DFT results

formula, space group, system, functional, remark, result, experiment
SrTe3, P-421m, "Br substituting for Te (4-fold site), 1 in 24", DFT-HSE06, -, calculated maximum gap around the Fermi energy 0.979 eV; calculated HOMO-LUMO gap 0.000 eV, -
Be2CuGaSe4, I-42m, -, PET-OMAD-S (machine-learned potential), -, atomic volume 19.1 Å3/atom, -
B-tantala, C2/c, "point defect Ir_{Ta}, substituted fraction x = 1/8", r²SCAN+D3(BJ)-ATM, -, calculated HOMO-LUMO gap 0.439 eV, -
GaS, R-3m, "I substituting for S, 1 in 14", DFT-HSE06, -, calculated maximum gap around the Fermi energy 2.334 eV; calculated HOMO-LUMO gap 0.000 eV, "GaS (3-layer polytype, R-3m): band gap = 2.55 eV (film, room-temperature photoluminescence)"
zirconium titanium vanadium nitride ZrTi2VN4, R-3m, "(11-20)-oriented surface, 4.5 Å thick", DFT-r2SCAN, -, mean nearest-neighbour distance 2.048 Å; geometric slab thickness excluding atomic radii 3.102 Å; shortest interatomic contact 1.942 Å, -
Ir5CoAl4, P4/mmm, "(110) surface, 4.2 Å film", DFT-PBEsol, -, total magnetic moment per atom 0.23 Bohr magnetons per atom, -
ε-FeSi, P213, "Ti substituting for Fe, 1 in 16", PBEsol+DMFT, -, largest local d moment surviving at long times in the paramagnet 0.355 μB; largest instantaneous d-shell magnetic moment 1.614 μB, -
MgScNi intermetallic, Cmcm, "(001)-oriented surface, 7.5 Å thick", r²SCAN+rVV10, -, D(E) averaged from about 0.2 eV below to about 0.2 eV above EF 0.860 states/eV per atom, -
lithium tantalum oxide LiTaO2, P63/mmc, "(11-20)-oriented surface, 7.2 Å thick", DFT-PBEsol, -, CBM depth below vacuum 3.08 eV, -
Ni7Zn3, C2/m, "(010) surface, 5.4 Å film", DFT-r2SCAN, -, total magnetic moment per atom 0.32 Bohr magnetons per atom, -
Ta2W2Mo intermetallic, R-3m, "(0001)-oriented surface, 13.7 Å thick", DFT-r2SCAN, -, D(E) averaged from about 0.2 eV below to about 0.2 eV above EF 0.789 states/eV per atom, -
MgPtPdAl intermetallic, F-43m, -, MACE-MPA-0 (machine-learned potential), without LO-TO splitting, highest optical phonon frequency at Γ 288 cm⁻¹, -
Cs5CuAs2, R-3m, "K substituting for Cs (14-fold site), 1 in 20", DD-RSH-CAM, -, calculated maximum gap around the Fermi energy 1.544 eV; calculated HOMO-LUMO gap 1.544 eV, -
WMoSSe3, Pm, "sheet, 2 layers", PET-MAD-S 1.6+D3(BJ) (machine-learned potential), -, energy of cleavage 0.45 J m⁻², -
palladium tin germanide Pd7SnGe2, I4/mmm, -, DFT-PBEsol, -, D(E) averaged from about 0.2 eV below to about 0.2 eV above EF 0.359 states/eV per atom; Voigt–Reuss–Hill shear modulus 55.48 GPa; E_Hill 150.2 GPa; C11 227.4 GPa; C12 155.7 GPa; C13 133.2 GPa, -
FeNi3B2, Fmm2, -, DFT (LDA), -, calculated band gap 0.00 eV, -
YAg8 intermetallic, I4/mmm, -, PET-MAD-S 1.6 (machine-learned potential), -, C44 36.95 GPa; Poisson's ratio νH in the Hill approximation 0.359; polycrystalline longitudinal sound velocity 3.558 km s⁻¹; polycrystalline transverse sound velocity 1.668 km s⁻¹; Debye temperature (elastic) 211.0 K, -
1T-titanium disulfide, P-3m1, "point defect I_{S}, substituted fraction x = 1/18", r²SCAN+D3(BJ), -, ΔE_sub 0.49 eV, -
Nb3Mo9Al4 intermetallic, P-4m2, "neutral point defect Mo_{Al} (next to 10 Mo and 2 Nb), simulation box of 32 atoms", DFT-HSE06, -, D(E) averaged from about 0.4 eV below to about 0.4 eV above EF 0.333 states/eV per atom, -
Sc3NiIn2 intermetallic, P4/mmm, -, MACE-MPA-0 (machine-learned potential), -, atomic volume 20.3 Å3/atom, -
LaCuO3, Imma, -, DFT-PBEsol, -, D(E) averaged from about 0.4 eV below to about 0.4 eV above EF 0.263 states/eV per atom, -
2H-CuScO2, P63/mmc, "point defect Mo_{Sc}, substituted fraction x = 1/8", DFT-r2SCAN, -, net spin magnetic moment per cell 3 μB, -
FeMn2C6N6, P-31m, "neutral point defect V_{Mn}, supercell size: 30 atoms, reference: pure elements", optB88-vdW, doubtful: it includes the strain energy of another functional's geometry, E_form 2.69 eV, -
orthorhombic-I zirconium dioxide, -, "(010)-oriented surface, 10.0 Å thick", DFT-HSE06, -, calculated smallest direct gap 5.237 eV, "bulk ZrO2 (monoclinic, P21/c): smallest direct gap = 5.3 eV (electron energy loss spectroscopy)"
Ga3BN3P, P3m1, "neutral point defect N_{P}, simulation box of 32 atoms", DFT-HSE06, -, calculated maximum gap around the Fermi energy 1.532 eV; calculated HOMO-LUMO gap 1.532 eV, -
pentatantalum trisilicide, Fmmm, "point defect Fe_{Si} (10-fold site), substituted fraction x = 1/12", DFT-r2SCAN, -, ΔE_sub 2.05 eV, -
FrLiHgSe2, I-4m2, "(100) surface, 6.6 Å film", DFT-r2SCAN, -, ionisation energy 4.55 eV, -
monoclinic wolframite-type copper tungstate, -, "point defect Y_{W}, substituted fraction x = 1/4", DFT-HSE06, not the ground state, ΔE_sub 3.07 eV, -
calcium tantalum germanide CaTaGe, P4/nmm, "(101)-oriented surface, 7.2 Å thick", DFT-r2SCAN, -, surface formation energy 1.73 J m⁻², -
NbSn3S8, -, "neutral Sn vacancy (site 2 of 2) in a sheet, 36-atom cell, from the pure elements", MACE-MPA-0 (machine-learned potential), -, E_form 4.67 eV, -
dizirconium silicide, I4/mcm, "point defect In_{Si}, substituted fraction x = 1/8", DFT-r2SCAN, -, ΔE_sub 2.08 eV, -
Ti3W4 intermetallic, Fmm2, "(010)-oriented surface, 11.3 Å thick", DFT-PBEsol, -, electron work function 4.70 eV, -